Calculated properties

GeP, nanosheet by HSE06@PBE => calculated smallest direct gap 2.511 eV
NbTaSiGe (Pmmm) by PBE => volume 16.5 Å³/atom
W2AlN (P63/mmc), -2% biaxial strain in the (11-20) plane by PBE => strain normal to the (11-20) plane 2.362 %
SnCdS2 (P4mm), fixed SnMgS2 cell by LDA => calculated band gap 0.00 eV
Hf3ReS4Se4 (P3m1), under an applied pressure of 4 GPa by SCAN => density of states within about 0.4 eV of the Fermi level 0.278 states/eV per atom, spin polarisation near the Fermi level 5.58 %, largest spin moment on one atom 0.329 μB
rutile TiO2, +1.5% (001) biaxial strain by r²SCAN => energy relative to the unstrained cell 5.001 meV/atom, mean in-plane stress, positive in tension 5.438 GPa
Fe3Mn2Ni (P4/mmm) by PBEsol => calculated band gap 0.00 eV
AuCu2Sn (Amm2) by LDA => density of states within about 0.2 eV of the Fermi level 0.285 states/eV per atom
h-BN, +2.4% (0001) biaxial strain by GW (G₀W₀@PBEsol) => calculated smallest direct gap 4.868 eV; vs observed: BN (hexagonal (layered), P63/mmc): smallest direct gap = 6.42 eV (film, 300 K, photocurrent excitation spectroscopy)
Cs2Pb2Cl3I3 (P-4m2) by PBE => volume 45.6 Å³/atom
θ-TaN (P-6m2), under an applied pressure of 12 GPa by PBEsol => volume 10.3 Å³/atom; vs observed: TaN (P-6m2) at ambient pressure: volume = 10.78 Å³/atom (diffraction)
ScNbO4 (P-4m2), fixed YNbO4 cell by PBEsol => calculated smallest direct gap 2.055 eV; vs observed: unstrained ScNbO4 (monoclinic wolframite-type, P2/c): band gap = 4.8 eV (powder, UV-vis diffuse reflectance)